First-principles data

ordered Mg₀.₅Zn₀.₅Zr₂ [P4/mmm, #123] was studied in SevenNet-l3i5 (machine-learned potential) (remark: without LO-TO splitting), where its ω_max(Γ) equals 215 1/cm.
AlB2-type niobium diboride (+2.4% shear strain between [11-20] and [0001]) was studied in MACE-MPA-0 (machine-learned potential) (remark: without LO-TO splitting), where its ω_max(Γ) equals 761 1/cm.
Within PET-OMAD-S (machine-learned potential), ZnWN₂ [P6₃/mmc, #194] (remark: without LO-TO splitting) is found to have an ω_max(Γ) of 735 1/cm.
Within r2SCAN, MgCd2HgS4 [I-42m] (remark: without LO-TO splitting) is found to have an ω_max(Γ) of 345 1/cm.
Pb₂CdSnTe₄ [P4mm, #99] (-1.6% biaxial strain in the (110) plane) was studied in PBEsol (remark: without LO-TO splitting), where its ω_max(Γ) equals 129 1/cm.
Co₂NiAl [P4/mmm, #123] (-1% uniaxial strain along [110]) was studied in HSE03 (remark: without LO-TO splitting), where its ω_max(Γ) equals 337 1/cm.
Within PBEsol, V₄Ni [C2/m, #12] (remark: without LO-TO splitting) is found to have an ω_max(Γ) of 298 1/cm.
Within PBEsol, Ti₄PtCu [P4/mmm, #123] (remark: without LO-TO splitting) is found to have an ω_max(Γ) of 315 1/cm.
Within PET-OMat-S (machine-learned potential), gadolinia [C2/m, #12] (on the lattice of In2O3) (remark: without LO-TO splitting) is found to have an ω_max(Γ) of 683 1/cm. In experiments on unstrained Gd2O3 (Ia-3), the highest zone-centre phonon is 569 cm⁻¹ (powder, Raman).
Within PET-OMat-S (machine-learned potential), CsKSe [R3̄m, #166] (remark: without LO-TO splitting) is found to have an ω_max(Γ) of 125 1/cm.
InGaAsP [P4̄m2, #115] (+1.5% uniaxial strain along [001], other dimensions held) was studied in r2SCAN (remark: without LO-TO splitting), where its ω_max(Γ) equals 343 1/cm.
HP-Bi2O3 [P31c] (-1.6% biaxial strain in the (0001) plane) was studied in PBEsol (remark: without LO-TO splitting), where its ω_max(Γ) equals 546 1/cm.
Within PBEsol, Al₆BAs₇ [R3m, #160] (remark: without LO-TO splitting) is found to have an ω_max(Γ) of 623 1/cm.
Within r2SCAN, Mg₂Cd₃S₄Se [Imm2, #44] (+0.75% biaxial strain in the (001) plane) (remark: without LO-TO splitting) is found to have an ω_max(Γ) of 366 1/cm.
TaNi2Ga [Fm-3m] was studied in PBEsol (remark: without LO-TO splitting), where its ω_max(Γ) equals 198 1/cm.
SnMoS2Se2 [P-6m2] was studied in r²SCAN+rVV10 (remark: without LO-TO splitting), where its ω_max(Γ) equals 375 1/cm.
Within PBEsol, Cs₂LiInF₆ [P3̄m1, #164] (remark: without LO-TO splitting) is found to have an ω_max(Γ) of 504 1/cm.
ordered In₀.₇₅Ga₀.₂₅Se [R3m, #160] was studied in MACE-MPA-0+D3(BJ) (machine-learned potential) (remark: without LO-TO splitting), where its ω_max(Γ) equals 252 1/cm.
Within PBEsol, Cs₂SrMg₂S₄ [C2/m, #12] (+1.6% biaxial strain in the (001) plane, other dimensions held) (remark: without LO-TO splitting) is found to have an ω_max(Γ) of 376 1/cm.
La₃In₂Ga [P3̄m1, #164] (-0.75% uniaxial strain along [11-20]) was studied in HSE06 (remark: without LO-TO splitting), where its ω_max(Γ) equals 147 1/cm.
Within r2SCAN, Ni2AlSi2 [P-3m1] (remark: without LO-TO splitting) is found to have an ω_max(Γ) of 415 1/cm.
Sn2GeSi [C2] (+2.4% uniaxial strain along [100], other dimensions held) was studied in r2SCAN (remark: without LO-TO splitting), where its ω_max(Γ) equals 413 1/cm.
SnCGeSi₅ [Pmm2, #25] (+6.75% shear strain between [001] and [010]) was studied in HSE06 (remark: without LO-TO splitting), where its ω_max(Γ) equals 703 1/cm.
Within r2SCAN, Cs3CuF6 [P-1] (at 6 GPa) (remark: without LO-TO splitting) is found to have an ω_max(Γ) of 547 1/cm.